First-principles data

DFT-PBEsol gives a tantalum dopant on a titanium site in rhombohedral BaTiO₃ (site fraction 1/7) a computed largest gap near EF of 1.994 eV and a computed energy gap between occupied and unoccupied states of 0.000 eV. In experiments on undoped BaTiO3 (tetragonal, P4mm), the band gap is 3.3 eV.
DFT-PBE gives BaS2 (C2/c) a computed VBM–CBM gap of 1.62 eV. In the lab, BaS2 (C2/c) shows a band gap of 2.72 eV (nanostructure, diffuse reflectance).
PET-MAD-S 1.6 (machine-learned potential) gives the (001) surface of CaF2 (Pnma) (3.5 Å film) a specific surface energy of 0.44 J m⁻². As measured, CaF2 (Fm-3m) has a surface energy of 0.45 J/m² (298 K).
rev-vdW-DF2 gives the (110) surface of rock-salt InP (Fm-3m) (5.9 Å film) a computed VBM–CBM gap of 0.00 eV. In experiments on bulk InP (phase not stated), the band gap is 1.42 eV (at low temperature).
AM05 predicts that CoPt(001) surface (#51) (film 9.1 angstroms in thickness) (remark: doubtful: it includes the strain energy of another functional's geometry) has a specific surface energy of 2.32 J m⁻².
r2SCAN+rVV10 predicts that a sulfur dopant on a nitrogen site (site 4 of 4) in YSc₂N₃ (#10) (site fraction 1/12) has a computed largest gap near EF of 0.355 eV and a computed energy gap between occupied and unoccupied states of 0.000 eV.
MACE-MPA-0 (machine-learned potential) gives a neutral Zr-on-Hf antisite in ZrHfCN (R3m) (28-atom cell, from the pure elements) a formation energy of 0.23 eV.
DFT-PBE gives W substituting for Nb in Hf2NbN3 (P-3m1) (1 in 4) a lattice parameter along the a axis of 3.179 Å, a c-axis lattice parameter of 7.757 Å, a mean dopant-site bond length (CN = 6) of 2.236 Å and a volumetric strain based on volume per atom of -0.521 %.
DFT-PBEsol gives ZnCdSi₂Bi₄ (#82) a DOS near EF (about ±0.4 eV) of 0.112 states/eV per atom and a formation energy referenced to the I4̄2d phases of CdSiBi₂ and ZnSiBi₂ of 5.145 meV/atom.
DFT-r2SCAN gives MnSb(112̄0) surface (#194) (film 6.0 angstroms in thickness) (remark: doubtful: it includes the strain energy of another functional's geometry) a specific surface energy of 0.94 J m⁻².
DFT-PBEsol gives a neutral Mg vacancy (site 1 of 2) in Mg3ZnO4 (Pmmm) (32-atom cell) a max. atomic spin moment ms of 0.138 Bohr magnetons.
DFT-PBEsol predicts that neutral nickel on the copper site in W₂NiCuAl₄ (#123) (32-atom cell, μi = μi(pure element)) has a formation energy of -0.42 eV.
DFT (LDA) gives ZrWO₅ (#9) a volume per atom of 11.8 Å³/atom.
PET-OMat-S (machine-learned potential) gives CsHgSbS₃ (#36) a highest zone-center phonon frequency of the computed cell of 319.5 cm⁻¹.
rSCAN gives Ga₆N₅P (#8) a computed energy gap between occupied and unoccupied states of 0.041 eV.
r2SCAN+D4 predicts that a sheet of Bi3SbTe6 (Cm) (2 layers) (remark: doubtful) has a CBM depth below vacuum of 4.41 eV.
DFT-PBE predicts that β-Si₃N₄(0001) surface (film 7.3 angstroms in thickness) has a specific surface energy of 2.72 J m⁻². In experiments on Si3N4 (phase not stated), the mean surface energy is 1.8 J/m² (clean powder).
PBE+D3(BJ) predicts that an ultrathin sheet of 3R-MoSSe (3L) (remark: doubtful) has a CBM depth below vacuum of 3.57 eV.
DFT-PBE gives delta′-NbN a lattice parameter along the a axis of 2.983 Å and a c-axis lattice parameter of 5.571 Å. Experiment gives it a = 2.968, c = 5.549 Å (δ', anti-NiAs type, 298 K).
DFT-PBEsol gives a neutral arsenic vacancy (site 6 of 6) in GaAl₅As₆ (#156) (simulation box of 36 atoms) (remark: doubtful) a total spin moment ms of the cell of 0.250 Bohr magnetons and a max. atomic spin moment ms of 0.016 Bohr magnetons.
DFT-PBEsol gives TiAl₄(001) surface (#12) (film 10.2 angstroms in thickness) an E_vac − EF of 3.85 eV.
DFT-PBE predicts that an indium dopant on an iridium site (site 1 of 3) in Ir₆Pt (#166) (doped with 4.17% indium) has a DOS near EF (about ±0.4 eV) of 1.060 states/eV per atom.
PET-OMat-S (machine-learned potential) predicts that CsCuCl2Br (Cmcm) has a volume per atom of 30.9 Å³/atom.
DFT-PBEsol gives BaSrPI(112̄0) surface (#160) (film 4.6 angstroms in thickness) an ionisation energy of 3.28 eV.